Simulation summary

| crystal | symmetry | case | theory | result | measured |
|---|---|---|---|---|---|
| ordered In0.25Ga0.25Al0.5P | R3m, no. 160 | - | DFT-PBEsol | computed smallest direct gap 1.255 eV | - |
| Al6PAs5 | P-4m2, no. 115 | under 3 GPa pressure | DFT-HSE06 | computed smallest direct gap 2.056 eV | - |
| CdAlSbSe | R3m, no. 160 | -1.2% isotropic strain within the (0001) plane | DFT-HSE06 | computed smallest direct gap 1.202 eV | - |
| ordered Hg0.2Cd0.8S0.4Se0.6 | R3m, no. 160 | - | OFR2 | computed smallest direct gap 0.333 eV | - |
| cadmium metasilicate | Ibam, no. 72 | constrained to the ZnSiO3 lattice | WC | computed smallest direct gap 2.421 eV | unstrained CdSiO3 (P21/c): band gap 5.1 eV (powder, 10 K, synchrotron UV-VUV luminescence excitation edge) |
| ordered BaSe0.25Te0.75 | Cmmm, no. 65 | - | CAM-B3LYP | computed smallest direct gap 5.058 eV | - |
| magnesium telluride | R-3m, no. 166 | +2% uniaxial deformation along [11-20], cell otherwise fixed | DFT (LDA) | computed smallest direct gap 1.921 eV | unstrained MgTe (F-43m): band gap 3.5 eV (quoted in the Experimental column of Table 1) |
| NaAgAl2S4 | I-4, no. 82 | +2% isotropic strain within the (001) plane | HISS | computed smallest direct gap 4.382 eV; strain-induced change in total energy 2.516 meV atom⁻¹; mean in-plane stress σ∥ (positive = tensile) 0.919 GPa | - |
| Zn4InGaO7 | P63/mmc, no. 194 | +1.2% isotropic strain within the (0001) plane | DFT-HSE06 | computed smallest direct gap 2.756 eV | - |
| GaIn2BP4 | Pm | - | DFT-PBEsol | computed smallest direct gap 0.371 eV | - |
| BaSr2MgTe4 | P2/m, no. 10 | - | DFT-PBEsol | computed smallest direct gap 1.360 eV | - |
| PbMgSSe | P-4m2, no. 115 | - | evGW0@r2SCAN | computed smallest direct gap 1.796 eV | - |
| Be2ZnSe3 | Cc, no. 9 | +3.6% isotropic strain within the (001) plane | DFT-r2SCAN | computed smallest direct gap 3.037 eV | - |
| Tl2H2I3Br | Fmm2, no. 42 | +1% isotropic strain within the (001) plane | HISS | computed smallest direct gap 3.045 eV; strain-induced change in total energy 0.541 meV atom⁻¹; mean in-plane stress σ∥ (positive = tensile) 0.256 GPa | - |
| In5Sb3As2 | C2 | - | DFT-HSE06 | computed smallest direct gap 0.268 eV | InAs0.4Sb0.6 (alloy, F-43m): optical gap 0.1 eV (298 K, approximate composition of gap minimum; may be raised by Moss-Burstein shift, optical absorption) |
| CdI2-type hafnium diselenide | - | [1-100]–[0001] shear strain: +1.5% | r2SCAN+D3(BJ) | computed smallest direct gap 1.761 eV | unstrained HfSe2 (1T, P-3m1): smallest direct gap 2.02 eV (reflectivity) |
| KNaTl2I4 | P2/m | -1.5% uniaxial strain along [100] | revM11 | computed smallest direct gap 7.698 eV | - |
| MgAs2O6 | P-31m, no. 162 | under uniaxial strain of -0.8% in the [11-20] direction | DD-r2SCANH | computed smallest direct gap 7.335 eV | - |
| CdIn2SiN4 | I-42m, no. 121 | under 5 GPa pressure | GW (G0W0 from HSE06) | computed smallest direct gap 2.416 eV | - |
| ordered Mg0.4Cd0.4Zn0.2Te | R3m, no. 160 | - | DFT-HSE06 | computed smallest direct gap 1.984 eV | - |
| Ga2Al2N3As | Cmm2, no. 35 | - | M06-2X | computed smallest direct gap 2.858 eV | - |
| Na2CdGeS4 | I-4, no. 82 | - | DD-RSH-CAM | computed smallest direct gap 4.351 eV | - |
| CsRbAu2Te2Se4 | C2 | -0.5% uniaxial strain along [100] | HISS | computed smallest direct gap 2.320 eV | - |
| ordered In0.6Al0.4As0.4P0.6 | Imm2, no. 44 | - | DFT-PBEsol | computed smallest direct gap 0.782 eV | - |